Calculated properties

| Compound | Space group | System | Theory | Result | observed |
|---|---|---|---|---|---|
| InVO4 | Cmcm | - | PBEsol | lattice constant a 5.735 Å; lattice parameter b 8.551 Å; c-axis lattice parameter 6.650 Å; mass per unit volume 4.679 g/cm^3; mean distance to the closest neighbouring atom 1.776 Å; mean V–neighbor distance (4 nearest neighbors) 1.716 Å | a = 5.765, b = 8.542, c = 6.592 Å (diffraction, on the paper's own axes); InVO4 (phase not stated): density 4.61 g/cm³ (crystalline phase) |
| CdO | Fm-3m, cubic | v_Cd^{0}, 32-atom supercell | LDA | total magnetization of the cell 2.05 μB; maximum atom-resolved spin moment 0.152 μB | - |
| TaMoN2 | P-3m1 | (10-10) surface, 9.9 Å film | PBE | density of states within about 0.2 eV of the Fermi energy 0.397 states/eV per atom | - |
| Ni9PtFe2 | P-3m1, trigonal | - | PBE | E_f -0.07 eV/atom | - |
| InAs | - | film, in (001) orientation,, about 14 Å thick, with phosphorus in place of the outermost arsenic | LDA | E_vac − EF 4.76 eV | - |
| NiCoFe2 | P4/mmm, tetragonal | - | MACE-MPA-0 (machine-learned potential) | E_f 0.02 eV/atom | - |
| ZnNa2 | I4/mcm, tetragonal | - | PBE | density of states within about 0.2 eV of the Fermi energy 0.431 states/eV per atom | - |
| Pb2SnSeTe2 (10-10) surface | P-3m1, trigonal | film 15.4 angstroms in thickness | PBEsol | ionization potential 4.38 eV | - |
| V2CdO6 (010) surface | C2/m, monoclinic | film 7.2 angstroms in thickness | PBEsol | CBM depth below vacuum 4.75 eV | - |
| MoSeTe | Pm, monoclinic | Sb_Mo (next to 2 Mo, 2 Se and 4 Te), dopant: Sb, 12.5% | PBE+D3(BJ) | density of states within about 0.4 eV of the Fermi energy 0.417 states/eV per atom | - |
| GeSi3 | P2/m | neutral Si vacancy (next to 2 Ge and 2 Si), 32-atom cell, Si-rich | PBEsol | ΔEf 2.67 eV | - |
| Bi5SnNa2 | I4/mmm, tetragonal | - | MACE-MPA-0 (machine-learned potential) | cell volume per atom 30.1 Å³/atom | - |